First-principles data

Crystal  Symmetry  Case  Functional  Remark  Result  experimental value
boron nitride (BN)  P-6m2, No. 187  under an applied pressure of 4 GPa  GW (G0W0 from PBE)  -  computed Eg 5.94 eV  BN (P-6m2) at ambient pressure: optical gap 6.04 eV (deep-UV cryogenic micro-photoluminescence of the exciton)
NiS8Ta4  P-3m1, No. 164  -  DFT (LDA)  -  near-Fermi-level density of states (DOS, window half-width ≈ 0.4 eV) 0.569 states/eV per atom  -
ordered CdSe0.5Te0.5  P3m1, No. 156  -  DFT-PBE  -  mean atomic volume 33.0 Å3/atom  -
4H-germanium  P63/mmc, No. 194  +1.5% biaxial strain parallel to (0001)  DFT-PBEsol  -  cell length a 4.062 Å; c 13.05 Å; crystal density 5.175 g/cm^3; average nearest-neighbour interatomic distance 2.465 Å; shortest bond length from Ge to its first coordination sphere 2.453 Å; longest Ge–neighbour distance in the first coordination sphere 2.479 Å  unstrained Ge (4-layer polytype, P63/mmc): a = 3.99, c = 13.107 Å (powder X-ray diffraction refinement); unstrained Ge (diamond cubic, Fd-3m): density 5.323 g/cm³ (293 K)
ordered Sr0.5Ca0.5Mg2Bi2  P2/m, No. 10  -  DFT-PBEsol  -  formation energy per atom -0.59 eV per atom  -
MoReTe4  Cm, No. 8  uniaxially strained by -1.5% along [010]  PBE+D3(BJ)  -  mean atomic volume 24.4 Å3/atom  -
niobium monophosphide (NbP)  I41md, No. 109  -  DFT-PBE  -  mean atomic volume 16.0 Å3/atom  -
InMg10Tl  C2, No. 5  -  PBE+D3(BJ)  doubtful: it includes the strain energy of another functional's geometry  formation energy per atom -0.02 eV per atom  -
BiAl3O6  R3  -  DFT-PBEsol  -  computed minimum direct band gap 2.729 eV  -
gamma-NOTa  -  -0.8% biaxial strain parallel to (001)  DFT (r2SCAN)  -  computed minimum direct band gap 2.868 eV  unstrained NOTa (C2/m): smallest direct gap 2.59 eV (powder, optical)
MgP2TiS6  -  sheet  DFT-PBE  not the ground state; doubtful  E_vac − EF 4.43 eV  -
Ga5Al3N8  P3m1  +1% uniaxial strain along [1-100], other dimensions held  DFT-PBEsol  -  hole effective mass (harmonic mean over directions) 0.670 m_0; strain energy 1.152 meV per atom; longitudinal stress in uniaxial tension (+) or compression (−) 3.527 GPa  -
Cl2I2MnPb  -  two-dimensional (2D) nanosheet, biaxially strained in plane by +4.8%  PBEsol+U  -  max. atomic spin moment ms 4.651 μB  -
InS  -  sheet  DFT-PBE  doubtful  hole effective mass (harmonic mean over directions) 3.917 m_0  -
Ga5Al3Se8  P3m1  -  PBE+D3(BJ)  -  formation energy per atom -0.60 eV per atom  -
YNi4As2  P42/mnm  -  DFT-PBE  -  formation energy per atom -0.63 eV per atom  -